Simulation summary

## CuPb4S2Te3 (space group I4mm)
DFT (PBEsol) results
volume: 28.5 Å³/atom

## monoclinic CaCu2SiTe3S (space group Pc)
PBEsol+D3(BJ) results
volume: 24.7 Å³/atom

## tetragonal Ca3CuN2O (space group P4/mmm), +3% uniaxial strain along [001]
DFT (r2SCAN) results
volume: 15.1 Å³/atom

## trigonal Hf3ZrIn2C2 (space group P-3m1), P-3m1 order with 0% unlike pairs
DFT (r2SCAN) results
volume: 17.7 Å³/atom

## tetragonal AgBiSiSe4 (space group I-4)
r2SCAN-L results
volume: 27.9 Å³/atom

## trigonal MgPb2ZnTe4 (space group P3m1)
DFT (PBEsol) results
volume: 37.0 Å³/atom

## tetragonal CrB (space group I41/amd)
DFT (r2SCAN) results
volume: 8.2 Å³/atom
experiment: CrB (Cmcm): volume 8.55 Å³/atom (diffraction)

## Mn4Co5 (space group I4/mmm)
r2SCAN+rVV10 results
volume: 12.0 Å³/atom

## rhombohedral Ca2BiI (space group R-3m)
CAM-B3LYP results
volume: 36.3 Å³/atom

## monoclinic Fe5CoNi (space group Cm), -1.5% biaxial strain in the (100) plane
DFT (PBEsol) results
volume: 10.9 Å³/atom

## monoclinic Si (space group C2/m), +2.4% biaxial strain in the (010) plane
DFT (PBEsol) results
volume: 21.6 Å³/atom
experiment: unstrained Si (Fd-3m): volume 20.02 Å³/atom (diffraction)

## tetragonal PuOs2Si2 (space group I4/mmm)
PET-OMat-S (machine-learned potential) results
volume: 17.0 Å³/atom

## rhombohedral MgAlInHfO6 (space group R3)
MACE-MPA-0 (machine-learned potential) results
volume: 11.3 Å³/atom

## tetragonal Pd2CuSn (space group P4/mmm)
DFT-LDA results
volume: 14.7 Å³/atom

## monoclinic Pb5HgS6 (space group C2/m), +1.6% biaxial strain in the (001) plane
PET-MAD-S 1.6 (machine-learned potential) results
volume: 26.3 Å³/atom

## monoclinic HfSnPt2Se8 (space group P2/m), +1.5% biaxial strain in the (001) plane
rev-vdW-DF2 results
volume: 23.6 Å³/atom

## cubic Cl (space group I-43m)
rev-vdW-DF2 results
remark: doubtful: two programs disagree under rev-vdW-DF2
volume: 46.6 Å³/atom
experiment: Cl (Cmce): volume 29.12 Å³/atom (160 K, diffraction)

## tetragonal LaRuMnSi2 (space group I-4m2)
DFT-LDA results
remark: doubtful
volume: 16.6 Å³/atom

## tetragonal MnCu4Al5 (space group P4/mmm)
DFT (PBEsol) results
volume: 12.7 Å³/atom

## MgCu2-type ZrZn2
mBEEF results
volume: 16.6 Å³/atom
experiment: volume 16.86 Å³/atom (diffraction)

## orthorhombic Cs2TlPO4 (space group Imm2)
hybrid DFT (HSE06) results
volume: 21.9 Å³/atom

## tetragonal FeRu4In5 (space group P4/mmm)
MACE-MPA-0 (machine-learned potential) results
volume: 17.0 Å³/atom

## cubic Ni2CoSi (space group F-43m)
HSEsol results
volume: 10.0 Å³/atom

## rhombohedral AuSbO2 (space group R-3m)
MS0 results
volume: 16.2 Å³/atom